DFT-r2SCAN gives Ti2Ge in No. 140 a shear modulus of 100 GPa and a Young's modulus of 242 GPa.

DFT-r2SCAN predicts that CdAl2O(BO3)2 in R32 has a bulk modulus of 121 GPa.

DFT-r2SCAN predicts that the C14 WFe2(10-11) surface has a surface energy of 2.90 J/m2.

DFT-HSE06 predicts that Si(CN2)2 (silicon dicarbodiimide) in No. 224 has a calculated least direct gap of 5.57 eV.

r²SCAN+U predicts that Ruddlesden–Popper Sr3V2O7 has a formation energy of -2.98 eV/atom.

DFT-r2SCAN gives YGa3N4 in Cm a formation energy of -0.76 eV/atom.

DFT-PBEsol gives A15 trichromium silicide a magnetic moment of 0.00 μB/atom.

DFT-r2SCAN gives Nd4ZnS3 in I4/mmm a bulk modulus of 79 GPa.

DFT-r2SCAN predicts that the Ru5ZnSi4(11-20) surface in No. 166 has a work function of 4.82 eV.

DFT-r2SCAN predicts that Ti8C5 in No. 166 has a magnetic moment of 0.00 μB/atom.

DFT-HSE06 predicts that Rb3ZnH5 in No. 140 has a calculated band gap of 4.32 eV.

DFT-r2SCAN gives the (110) surface of Sr2IrNbO6 in C2/m a surface energy of 1.56 J/m2.

DFT-r2SCAN predicts that CaGa in Cmcm has a magnetic moment of 0.00 μB/atom.

DFT-HSE06 predicts that chalcopyrite BeGeP2 has a calculated band gap of 1.62 eV.

r²SCAN+U+rVV10 predicts that zinc-blende boron monophosphide in No. 216 has a volume of 11.6 Å³/atom. As measured, it has a volume of 11.77 Å³/atom (diffraction).

DFT-r2SCAN gives ordered BeGe0.5Si0.5N2 in No. 82 a bulk modulus of 223 GPa.

r²SCAN+rVV10 gives KMgAs in No. 129 a volume of 26.3 Å³/atom.

DFT-r2SCAN gives Sr2ZnTeO6 in No. 14 a calculated band gap of 2.47 eV. Experiment gives Sr2ZnTeO6 (C2/m) a band gap of 4.14 eV (powder, 298 K, diffuse reflectance).

r²SCAN+rVV10 gives Sb(AsF6)(OH)Cl3 in Pnma a density of 3.20 g/cm³, an energy above competing phases of 53 meV/atom and a cohesive energy of 3.29 eV/atom.

DFT-r2SCAN gives KCuO2 (potassium cuprate(III)) in No. 63 a formation energy of -1.16 eV/atom.

DFT-r2SCAN predicts that FeCo14Ga in Cmmm has a shear modulus of 101 GPa and a Young's modulus of 258 GPa.

DFT-r2SCAN gives the (100) surface of Fe3Co4Al in P4/mmm a surface energy of 2.65 J/m2.

DFT-r2SCAN predicts that CaV2O6 (calcium metavanadate) in No. 12 has a bulk modulus of 34 GPa. As measured, it has a bulk modulus of 49.1 GPa (powder, high-pressure synchrotron X-ray diffraction).

DFT-r2SCAN predicts that Li3MoO4 in No. 59 has a volume of 10.2 Å³/atom.